DFT results

Task: estimate the rVV10 result for a two-dimensional crystal of BiSbTe3 (Pmn2_1) (2 layers).
Answer: calculated direct band gap 0.754 eV

Task: estimate the optB88-vdW result for the (11-20) facet of MgZn2O3 (P-3m1) (6.0 Å film).
Answer: calculated direct band gap 0.799 eV
Experimentally, MgZn2O3 (alloy, P63mc) has a band gap of 3.99 eV (film, optical transmission).

Q: What does MS-PBEl give for SrTaF7 (P21/m)?
A: The calculated direct band gap is 6.120 eV.

Q: What does PBEsol+D3(BJ) give for the (110) surface of La2OSe2 (Cmc21) (8.0 Å film)?
A: The calculated direct band gap is 2.156 eV.

Q: What does HSE06 give for the (100) facet of BaCaGe (Pnma) (17.0 Å film) (remark: doubtful: the gap is so narrow that the bands may be crossed or inverted)?
A: The calculated direct band gap is 0.185 eV.

Q: What does HSE06 give for the (001) facet of LaIrO4 (P2_1/c) (3.7 Å film)?
A: The calculated direct band gap is 2.182 eV.

Q: What does r2SCAN give for the (11-20) facet of HgSnS (P3m1) (9.9 Å film)?
A: The calculated direct band gap is 1.450 eV.

Task: estimate the HSE06 result for a thin (11-20)-oriented layer of Li2TlAsI6 (about 11 Å thick (on the ordered crystal's own axes), with Br for the outermost I) (remark: doubtful: a label or description may not fit the structure that was computed).
Answer: calculated direct band gap 2.414 eV

Task: estimate the HSEsol+SOC result for the (010) facet of wurtzite-derived CdGeN2 (3.4 Å film).
Answer: calculated direct band gap 2.610 eV

Task: estimate the HSE06 result for the (110) facet of SiSn (I2_13) (10.1 Å film, hydrogen-capped).
Answer: calculated direct band gap 0.526 eV

Task: estimate the HSE06 result for the (110) facet of Tl5BiSe4 (C2/m) (8.3 Å film).
Answer: calculated direct band gap 2.192 eV

Q: What does HISS give for RbLi2YCl6 (R-3)?
A: The calculated direct band gap is 7.497 eV and the hole effective mass (harmonic mean over directions) is 1.585 m₀.

Task: estimate the PBEsol result for the (100) surface of NaLiZnO2 (C2/m) (15.8 Å film).
Answer: calculated direct band gap 1.803 eV

Q: What does MS1 give for a sheet of HfZrS2Se2 (P21/m) (2 layers)?
A: The calculated direct band gap is 1.054 eV.

Q: What does HSE12 give for a two-dimensional crystal of HBiSe2O6 (Cmc2_1) (3 layers)?
A: The calculated direct band gap is 4.050 eV.

Q: What does HSE06 give for Ag2PbBr4 (C2/m)?
A: The calculated direct band gap is 3.768 eV.

Task: estimate the HSE06 result for the (11-20) facet of Ga2Al3P5 (R3m) (3.9 Å film).
Answer: calculated direct band gap 3.034 eV

Q: What does HSE06 give for the (100) facet of AcHO2 (P2_1) (17.0 Å film)?
A: The calculated direct band gap is 4.593 eV.

Q: What does HSE12+SOC give for the (100) facet of Li2TlAsS4 (I-42m) (13.2 Å film)?
A: The calculated direct band gap is 2.835 eV.

Task: estimate the HISS+SOC result for SrCaI4 (P2/m).
Answer: calculated direct band gap 4.798 eV and hole effective mass (harmonic mean over directions) 0.744 m₀

Task: estimate the WC result for the (100) surface of ScSeS (P21) (14.7 Å film) (remark: doubtful: the cells may differ in a second way, such as a distortion that only some of them made, so their differences needn't come from the stated change).
Answer: calculated direct band gap 0.672 eV

Task: estimate the r2SCAN+D3(BJ) result for a two-dimensional crystal of Bi2O2ClBr (P4mm) (1 layer).
Answer: calculated direct band gap 3.595 eV

Q: What does WC give for the (100) facet of Cu2InAlS4 (I-42m) (10.8 Å film)?
A: The calculated direct band gap is 0.909 eV.

Task: estimate the r2SCAN result for the (11-20) facet of CaAg2S2 (P-3m1) (8.3 Å film).
Answer: calculated direct band gap 1.363 eV

Q: What does HSE03 give for CdZn4O5 (I-4)?
A: The calculated direct band gap is 1.761 eV and the hole effective mass (harmonic mean over directions) is 0.573 m₀.

Q: What does sX-LDA give for the (110) facet of NaCl-type BaPo (7.5 Å film)?
A: The calculated direct band gap is 0.807 eV.

Task: estimate the r2SCAN+D3(BJ) result for Ga2PSb (I-42d).
Answer: calculated direct band gap 1.357 eV

Q: What does PBEsol give for the (001) facet of rock salt SrPo (16.9 Å film)?
A: The calculated direct band gap is 1.540 eV.

Q: What does HSE06 give for the (11-20) surface of Mg4ZnSe5 (R3m) (6.2 Å film)?
A: The calculated direct band gap is 3.460 eV.

Q: What does HSE12 give for the (11-20) facet of In4P3As (R3m) (4.2 Å film)?
A: The calculated direct band gap is 2.719 eV.

Task: estimate the HSEsol result for the (11-20) surface of SrTiSb2 (R-3m) (8.2 Å film).
Answer: calculated direct band gap 0.487 eV

Q: What does HSE12s give for the (010) facet of Li2ZrO3 (Cmmm) (19.0 Å film)?
A: The calculated direct band gap is 6.145 eV.
Experimentally, bulk Li2ZrO3 (C2/c) has a smallest direct gap of 5.5 eV (powder, UV-vis diffuse reflectance).